PET-OMat-S (machine-learned potential) predicts that Lu (space group P63/mmc) has an atomic volume of 29.5 Å³ per atom. Experiment gives it a volume of 29.50 Å³/atom (diffraction).
RPBE gives Ga3ScO6 (space group No. 8) an atomic volume of 11.4 Å³ per atom.
DFT-LDA gives cubic BaTiO3 an atomic volume of 12.3 Å³ per atom. When BaTiO3 (Pm-3m) is measured, the volume is 13.14 Å³/atom (298 K, diffraction).
revTPSS gives WRu4Ir (space group No. 38) (-1.2% uniaxial deformation along [100]) an atomic volume of 13.7 Å³ per atom.
PBE+U gives Mg2MnO4 (space group Pbam) an atomic volume of 9.8 Å³ per atom.
rev-vdW-DF2 gives TiSeTe (space group P-6m2) an atomic volume of 24.4 Å³ per atom.
PET-OMAD-S (machine-learned potential) predicts that HfZrSn2S8 (space group No. 12) has an atomic volume of 22.8 Å³ per atom.
DFT (PBEsol) gives HfNb3N4 (space group No. 187) ((10-10) in-plane biaxial strain of -2.25%) an atomic volume of 10.3 Å³ per atom.
DFT (PBEsol) predicts that La2FeCoO6 (space group P-1) has an atomic volume of 11.2 Å³ per atom.
SevenNet-l3i5 (machine-learned potential) gives BaCaHf2O6 (space group No. 6) an atomic volume of 14.5 Å³ per atom.
CHGNet 0.3.0 (machine-learned potential) predicts that YZnIn (space group No. 74) has an atomic volume of 22.4 Å³ per atom.
DFT (PBEsol) gives MnPtNi6 (space group P4/mmm) an atomic volume of 11.2 Å³ per atom.
DFT (PBEsol) gives CdIn2Se4 (space group No. 121) an atomic volume of 28.0 Å³ per atom.
PBE+U predicts that Gd2Pt2In (space group No. 55) has an atomic volume of 23.5 Å³ per atom.
PET-OMAD-S (machine-learned potential) predicts that In2Al3P3As2 (space group No. 160) ((0001) in-plane biaxial strain of +0.8%) has an atomic volume of 23.6 Å³ per atom.
MACE-MPA-0 (machine-learned potential) predicts that SnSiO4 (space group No. 65) (-1% uniaxial deformation along [100]) has an atomic volume of 10.2 Å³ per atom.
PET-OMat-S (machine-learned potential) predicts that Li2VSe2 (space group No. 42) ((001) in-plane biaxial strain of -1%) has an atomic volume of 20.4 Å³ per atom.
vdW-DF-C09 gives Ta5MoN6 (space group No. 187) ((0001) in-plane biaxial strain of +2.4%) an atomic volume of 11.0 Å³ per atom.
DFT (PBEsol) predicts that AuScZn2 (space group Fm-3m) has an atomic volume of 15.7 Å³ per atom.
PET-MAD-S 1.6+D3(BJ) (machine-learned potential) predicts that Hg7S5Se2 (space group No. 119) has an atomic volume of 26.7 Å³ per atom.
DFT (PBE) gives In3SbP2 (space group No. 119) ((110) in-plane biaxial strain of -0.5%) an atomic volume of 29.5 Å³ per atom.
DFT (PBEsol) predicts that PtAgCuIn (space group No. 47) has an atomic volume of 15.7 Å³ per atom.
DFT-LDA gives LiAgH2 (space group R-3m) an atomic volume of 8.8 Å³ per atom.
DFT (PBEsol) predicts that Pb2TiSnO6 (space group I4mm) (+0.8% biaxial strain in the (001) plane) has an atomic volume of 13.0 Å³ per atom.